Crystal	Symmetry	System	Method	Bulk elastic modulus [GPa]	experiment
ZrSSe	P3m1, no. 156	-	SevenNet-0+D3(BJ) (machine-learned potential)	41	-
SnSi₄C₅	P3m1, no. 156	-	PBE	188	-
Hf₂ZrNbN₄	Cmmm, no. 65	-	PBEsol	291	-
MgCd₂HgS₄	Amm2, no. 38	-	PBE	53	-
SnSe	Pnma, no. 62	constrained to the SnS lattice	rVV10	51	unstrained SnSe (alpha-SnSe, GeS type, orthorhombic Pnma): bulk modulus 31.1 GPa (synchrotron powder XRD in DAC)
L12 AuCu3	Pm-3m	on the lattice of PdCu3	EAM (force field)	104	unstrained AuCu3 (Pm-3m): bulk modulus 152 GPa
MgGeN₂	P3m1, no. 156	-	MACE-MPA-0 (machine-learned potential)	129	-
NaBO2	P21/c	-	SevenNet-0 (machine-learned potential)	43	-
Fe2CoNi	P2/m	-	SevenNet-l3i5 (machine-learned potential)	223	-
Hg4SeTe3	P3m1	-	PBEsol	43	-
simple cubic As	-	-	LDA	90	As (R-3m): bulk modulus 63.1 GPa (298 K)
Ga₂SeS	P3m1, no. 156	-	PBE+D3(BJ)	33	-